Calculated properties

Hf₅Ge₃ (P6₃/mcm) | r2SCAN meta-GGA | lattice constant a: 7.956 Å | lattice constant c: 5.533 Å; vs measured: a = 7.865 Å (polycrystal, powder X-ray diffraction)